DFT results

Formula; Symmetry; System; Method; Remark; Result; experiment
triclinic IrCoSr2O6; P-1, triclinic; -; r2SCAN+U; -; "maximum local magnetic moment 2.63 Bohr magnetons; magnetization 0.00 T"; -
TmPO4; I41/amd; -; r2SCAN meta-GGA; -; V/N 11.5 Å³/atom; volume = 11.62 Å³/atom (diffraction)
triclinic LaSO4I; P-1, triclinic; start: HSE06; G0W0@HSE06; -; "minimum direct G0W0 band gap (HSE06 starting point) 5.41 eV; minimum direct gap minus fundamental gap (G0W0 on HSE06) 0.06 eV"; -
hexagonal BiCsF4; P6_3/mmc, hexagonal; -; HSE06 hybrid DFT; -; enthalpy of formation -2.58 eV per atom; -
FeZrCl6; C2/c; -; r2SCAN+U+rVV10; the magnetic order is undecided; "maximum local magnetic moment 3.61 Bohr magnetons; magnetization 0.00 T; energy of the lowest non-ferromagnetic order relative to the ferromagnetic state 0.0 meV per magnetic atom"; -
orthorhombic GaZnCsF6; Imma, orthorhombic; -; HSE06 hybrid DFT; -; "theoretical minimum direct band gap 6.49 eV; mass per unit volume 4.51 g cm⁻³; decomposition energy (negative if stable) -34 meV per atom"; -
Eu2HIF2; P-3m1; -; r2SCAN+rVV10; -; "maximum local magnetic moment 6.74 Bohr magnetons; magnetization 1.40 T; energy of the lowest non-ferromagnetic order relative to the ferromagnetic state 1 meV per magnetic atom"; -
tetragonal Li5SbS; I4_1md, tetragonal; -; HSE06 hybrid DFT; -; theoretical minimum direct band gap 2.43 eV; -
tetragonal In2MgTe4; I-4, tetragonal; -; HSE06 hybrid DFT; -; theoretical minimum direct band gap 1.85 eV; -
triclinic TcVLiO5; P-1, triclinic; -; r2SCAN+U; -; "maximum local magnetic moment 1.39 Bohr magnetons; magnetization 0.00 T; energy of the lowest non-ferromagnetic order relative to the ferromagnetic state -206 meV per magnetic atom"; -
rhombohedral RhMnKS3; R3m, rhombohedral; -; r2SCAN meta-GGA; -; "μ₀M (noncollinearity allowed) 0.00 T; resultant moment per magnetic site with spin orientations relaxed 0.00 Bohr magnetons"; -
hexagonal LaHBr2; P6_3/mmc, hexagonal; -; DD-r2SCANH with spin-orbit coupling; -; theoretical band gap E_g 5.91 eV; -